Simulation summary

Mn4InGaO7 (P63/mmc); PBE+U; lattice constant a 3.439 Å; lattice constant c 33.91 Å
θ-Al2Cu, P = 6 GPa; GGA-PBEsol; lattice constant a 5.899 Å; lattice constant c 4.752 Å; density 4.721 g/cm³; mean distance to the nearest neighbour 2.470 Å; shortest distance from Cu to its first shell of neighbours 2.376 Å; longest distance from Cu to its first shell of neighbours 2.518 Å; vs measured: Al2Cu (khatyrkite, I4/mcm) at ambient pressure: density = 4.42 g/cm³ (calculated from X-ray cell, natural crystal with minor Zn); Al2Cu (stable tetragonal, I4/mcm) at ambient pressure: a = 6.054, c = 4.864 Å
Ni8GeSi3 (Imm2); GGA-PBEsol; lattice constant a 3.895 Å; lattice constant b 9.881 Å; lattice constant c 6.754 Å; density 8.004 g/cm³; mean distance to the nearest neighbour 2.312 Å; shortest distance from Ni to its first shell of neighbours 2.220 Å
AgIn (Pm), -0.8% biaxial strain in the (001) plane; r²SCAN; lattice constant a 5.430 Å; lattice constant b 4.659 Å; lattice constant c 8.472 Å; density 8.874 g/cm³; mean distance to the nearest neighbour 2.873 Å; shortest distance from In to its first shell of neighbours 2.855 Å
GeSb2SeTe3 (R3m), -2.4% uniaxial strain along [0001]; GGA-PBEsol; lattice constant a 4.215 Å; lattice constant c 37.50 Å; density 6.718 g/cm³; mean distance to the nearest neighbour 2.919 Å; shortest distance from Sb to its first shell of neighbours 2.846 Å; longest distance from Sb to its first shell of neighbours 3.098 Å
Fe3MnPtNi (P4mm), -1.5% biaxial strain in the (001) plane; GGA-PBEsol (remark: doubtful); lattice constant a 2.521 Å; lattice constant c 10.78 Å; density 11.55 g/cm³; mean distance to the nearest neighbour 2.476 Å; shortest distance from Ni to its first shell of neighbours 2.478 Å; longest distance from Ni to its first shell of neighbours 2.521 Å
tetragonal SrY2Si2 (P4mm), uniaxial [001] strain of +1%; GGA-PBE; lattice constant a 5.164 Å; lattice constant c 6.922 Å; density 2.893 g/cm³; mean distance to the nearest neighbour 2.869 Å; shortest distance from Si to its first shell of neighbours 2.781 Å; longest distance from Si to its first shell of neighbours 3.037 Å
orthorhombic SmCrS3 (Pnma); GGA-PBE; lattice constant a 7.603 Å; lattice constant b 3.742 Å; lattice constant c 13.08 Å; vs measured: a = 7.64, b = 3.74, c = 12.97 Å (on the paper's own axes)
orthorhombic CaMgF4 (Cmc2_1); GGA-PBE; lattice constant a 3.856 Å; lattice constant b 14.78 Å; lattice constant c 5.444 Å; density 3.004 g/cm³; mean distance to the nearest neighbour 2.043 Å; shortest distance from Mg to its first shell of neighbours 1.944 Å
orthorhombic TiTaGe4 (F222), (100) in-plane biaxial strain of +1%; GGA-PBE; lattice constant a 5.034 Å; lattice constant b 8.786 Å; lattice constant c 8.965 Å; density 8.700 g/cm³; mean distance to the nearest neighbour 2.664 Å; shortest distance from Ta to its first shell of neighbours 2.688 Å
orthorhombic La3ReO8 (Cmcm); GGA-PBEsol; lattice constant a 8.627 Å; lattice constant b 12.33 Å; lattice constant c 6.208 Å; density 7.351 g/cm³; mean distance to the nearest neighbour 2.076 Å
monoclinic CuZr (Cm), (100) in-plane biaxial strain of +2.4%; GGA-PBEsol; lattice constant a 6.302 Å; lattice constant b 8.360 Å; lattice constant c 5.485 Å; density 7.516 g/cm³; mean distance to the nearest neighbour 2.646 Å; shortest distance from Cu to its first shell of neighbours 2.568 Å; vs measured: unstrained CuZr (amorphous): density = 7.404 g/cm³
rhombohedral CdHgAsBr (R3m), uniaxial [0001] strain of -2.4%; GGA-PBEsol; lattice constant a 4.485 Å; lattice constant c 20.95 Å; density 6.387 g/cm³; mean distance to the nearest neighbour 2.624 Å; shortest distance from Cd to its first shell of neighbours 2.597 Å; longest distance from Cd to its first shell of neighbours 2.597 Å
orthorhombic LaVSb3 (Pbcm); GGA-PBE; lattice constant a 13.51 Å; lattice constant b 6.311 Å; lattice constant c 6.093 Å
rhombohedral Ba2Zr2Ti3O12 (R-3); GGA-PBEsol; lattice constant a 5.394 Å; lattice constant c 28.43 Å; density 5.513 g/cm³; mean distance to the nearest neighbour 1.999 Å
hexagonal TaW2MoS8 (P-6m2), (0001) in-plane biaxial strain of -0.5%; PBE+D3(BJ); lattice constant a 3.174 Å; lattice constant c 24.12 Å; density 7.110 g/cm³; mean distance to the nearest neighbour 2.417 Å; shortest distance from W to its first shell of neighbours 2.411 Å; longest distance from W to its first shell of neighbours 2.411 Å